Simulation summary

At the TM level, Nb3V3Al2 in I4mm (remark: doubtful: the cell isn't fully relaxed) shows an average volume per atom of 15.5 Å3/atom.

At the PET-OMAD-S (machine-learned potential) level, AlInGaAsP2 in C2221 shows an average volume per atom of 22.7 Å3/atom.

Experimentally, unstrained Sr2Ge (Pnma) has a volume of 33.67 Å³/atom (diffraction). According to LDA, Sr2Ge in Fm-3m (ε_[111] = -1.5%, uniaxial) has an average volume per atom of 34.6 Å3/atom.

According to HISS, Mg3Zn3Y4Mn2 in I4/mmm has an average volume per atom of 22.8 Å3/atom.

According to PBEsol, PtCd3 in Pmmm has an average volume per atom of 18.2 Å3/atom.

At the PET-OMat-S (machine-learned potential) level, ZrRu3O8 in Immm shows an average volume per atom of 11.3 Å3/atom.

According to HSE06, HfFeNiSi2 in I-4m2 has an average volume per atom of 13.2 Å3/atom.

At the r2SCAN level, Cd3PbSe4 in Pmmm shows an average volume per atom of 24.6 Å3/atom.

At the PBEsol level, MgHgTe2 in C2/m shows an average volume per atom of 28.8 Å3/atom.

At the PBEsol level, CsKS in F-43m shows an average volume per atom of 38.2 Å3/atom.

At the r2SCAN+SOC level, Y2PdTe in R-3m shows an average volume per atom of 27.1 Å3/atom.

According to HISS, Pt3Ni2Au in P4/mmm (remark: doubtful) has an average volume per atom of 14.5 Å3/atom.

According to r2SCAN, ZnHg3Te4 in R3m has an average volume per atom of 33.7 Å3/atom.

At the WC level, RbBiS2 in R-3m shows an average volume per atom of 28.0 Å3/atom.

At the r2SCAN level, Sr2SH2 in I4/mmm shows an average volume per atom of 19.0 Å3/atom.

According to r2SCAN, Mg3Zn2Se2Te3 in R3m has an average volume per atom of 28.8 Å3/atom.